{"compound": "Ba6Pd3Au", "space_group": "P21/m, No. 11", "method": "r2SCAN", "shear modulus [GPa]": 8, "elastic modulus [GPa]": 21}
{"compound": "Sr2NCl", "space_group": "R-3m, No. 166", "method": "r2SCAN", "shear modulus [GPa]": 33, "elastic modulus [GPa]": 82}
{"compound": "FeAlSi", "space_group": "P4mm", "method": "r2SCAN", "shear modulus [GPa]": 84, "elastic modulus [GPa]": 202}
{"compound": "YMn2O5", "space_group": "Pbam, No. 55", "method": "r2SCAN+U", "shear modulus [GPa]": 90, "elastic modulus [GPa]": 231}
{"compound": "SO2", "space_group": "Aea2, No. 41", "method": "r2SCAN+D4", "shear modulus [GPa]": 6, "elastic modulus [GPa]": 15}
{"compound": "LaRh2B2", "space_group": "Fddd, No. 70", "method": "r2SCAN", "shear modulus [GPa]": 49.4, "elastic modulus [GPa]": 135}
{"compound": "CaZn2", "space_group": "Imma, No. 74", "method": "r2SCAN", "shear modulus [GPa]": 27, "elastic modulus [GPa]": 69}
{"compound": "FeCrO3", "space_group": "R3c, No. 161", "method": "r2SCAN", "shear modulus [GPa]": 105, "elastic modulus [GPa]": 272}
{"compound": "YNi2In", "space_group": "Pmma, No. 51", "method": "revTPSS", "shear modulus [GPa]": 53, "elastic modulus [GPa]": 135}
{"compound": "MgCd2S3", "space_group": "Imm2", "method": "r2SCAN+rVV10", "shear modulus [GPa]": 17, "elastic modulus [GPa]": 48}
{"compound": "Ba3Sc4O9", "space_group": "R-3m", "method": "r2SCAN+rVV10", "shear modulus [GPa]": 70, "elastic modulus [GPa]": 179}
{"compound": "c-Zr3N4", "method": "r2SCAN", "shear modulus [GPa]": 110, "elastic modulus [GPa]": 278, "measured": "Zr3N4 (Pnma): Young's modulus 171.5 GPa (film, mean of five paired hardness and modulus readings)"}
{"compound": "α-TeO2", "space_group": "P41212, No. 92", "method": "r2SCAN", "shear modulus [GPa]": 20, "elastic modulus [GPa]": 52, "measured": "shear modulus 20.4 GPa (paratellurite, 298 K, isotropic average), Young's modulus 45 GPa"}
{"compound": "MnGa6", "space_group": "P21/m", "method": "r2SCAN", "shear modulus [GPa]": 25, "elastic modulus [GPa]": 67}
{"compound": "Pt3Si", "space_group": "Pm-3m, No. 221", "method": "r2SCAN", "shear modulus [GPa]": 68, "elastic modulus [GPa]": 187}
{"compound": "BaMg2O3", "space_group": "Immm, No. 71", "method": "r2SCAN", "shear modulus [GPa]": 68, "elastic modulus [GPa]": 171}